RuAg2Co3 [P3m1, #156]; PBE; average volume per atom 13.7 Å³ per atom
SnGe [I-4m2], at 4 GPa; GFN1-xTB (tight binding); average volume per atom 19.3 Å³ per atom
SnGeSi3 [R3m, #160], ε_biax = +2% in the (0001) plane; GFN1-xTB (tight binding); average volume per atom 25.0 Å³ per atom
InAlP2 [P3m1, #156], ε_biax = -2% in the (11-20) plane; GFN1-xTB (tight binding); average volume per atom 23.3 Å³ per atom
TiAlC2 [P4/mmm, #123]; PBEsol; average volume per atom 9.8 Å³ per atom
CsFeSe2 [Immm, #71], FM spin arrangement; PBE; average volume per atom 33.0 Å³ per atom
PdIn [Pm-3m, #221], uniaxially strained by -1% along [001]; PBEsol; average volume per atom 17.1 Å³ per atom
Cd2Hg6S7Se [Cm, #8]; Stillinger-Weber (force field); average volume per atom 25.4 Å³ per atom
zinc-blende ZnSe [F-43m], -2% uniaxial strain along [111]; RPBE; average volume per atom 24.2 Å³ per atom [experiment: unstrained ZnSe (F-43m): volume 22.55 Å³/atom (diffraction)]
cubic rubidium magnesium fluoride; r2SCAN+D4; average volume per atom 13.3 Å³ per atom
NaCl-type potassium bromide; LDA; average volume per atom 32.0 Å³ per atom [experiment: volume 35.69 Å³/atom (diffraction)]
Hf4Zr2C3N3 [Cm], +1.2% biaxial strain in the (010) plane; MACE-MPA-0 (machine-learned potential); average volume per atom 12.4 Å³ per atom
InAl2P3 [P3m1, #156]; RPBE; average volume per atom 23.1 Å³ per atom
rutile GeO2 [P42/mnm]; PBEsol; average volume per atom 9.5 Å³ per atom [experiment: volume 9.21 Å³/atom (diffraction)]
α-Ti [P63/mmc], +1.5% uniaxial strain along [11-20]; PET-OMat-S (machine-learned potential); average volume per atom 17.5 Å³ per atom [experiment: unstrained Ti (P63/mmc): volume 17.66 Å³/atom (diffraction)]
kesterite Cu2ZnSnSe4 [I-4], -2% uniaxial strain along [110]; PET-OMAD-S (machine-learned potential); average volume per atom 22.5 Å³ per atom [experiment: unstrained Cu2ZnSnSe4 (I-42m): volume 22.93 Å³/atom (diffraction)]
MgZnSSe [P3m1], -2% biaxial strain in the (0001) plane; PBE; average volume per atom 22.7 Å³ per atom
TiW [P21/m, #11], ε_biax = +1% in the (001) plane; LDA; average volume per atom 15.5 Å³ per atom
Al7P3As2Sb2 [R3m, #160], ε_biax = -1.5% in the (0001) plane; PBEsol; average volume per atom 23.0 Å³ per atom
CaZn3O4 [I-42m, #121], uniaxially strained by +0.5% along [100]; PBEsol; average volume per atom 13.0 Å³ per atom
Pd5PbGa [R3m, #160]; SevenNet-l3i5 (machine-learned potential); average volume per atom 16.6 Å³ per atom
LaAuO2 [R-3m]; PET-OMAD-S (machine-learned potential); average volume per atom 18.9 Å³ per atom
rock-salt strontium telluride [Fm-3m, #225]; PBEsol; average volume per atom 36.2 Å³ per atom
cubic La2O3 [Ia-3], +2.4% biaxial strain in the (111) plane; r2SCAN; average volume per atom 18.9 Å³ per atom [experiment: unstrained La2O3 (Ia-3): volume 18.62 Å³/atom (diffraction)]
SnSi3O8 [C2/m, #12], uniaxially strained by +2% along [010]; rigid-ion Morse (force field); average volume per atom 9.2 Å³ per atom
GaAl3B2As6 [Cm, #8], ε_biax = -0.5% in the (001) plane; PBE; average volume per atom 20.0 Å³ per atom
InGaSb2 [Pmc21, #26]; PET-OMat-S+D3(BJ) (machine-learned potential); average volume per atom 31.8 Å³ per atom
Zn2HfSnO6 [R3, #146], ε_biax = -1% in the (0001) plane; PBE; average volume per atom 11.8 Å³ per atom
lithium phosphide (Li3P) [P6/mmm, #191]; LDA; average volume per atom 19.2 Å³ per atom [experiment: Li3P (P63/mmc): volume 14.63 Å³/atom (167 K, diffraction)]
La2NiSiO6 [P4/mmm, #123], at p = 6 GPa; PET-OMat-S (machine-learned potential); average volume per atom 10.9 Å³ per atom
Li2PbGeS4 [P-421m, #113]; PET-OMat-S (machine-learned potential); average volume per atom 22.7 Å³ per atom
NbW2CN2 [C2]; PET-OMat-S (machine-learned potential); average volume per atom 10.7 Å³ per atom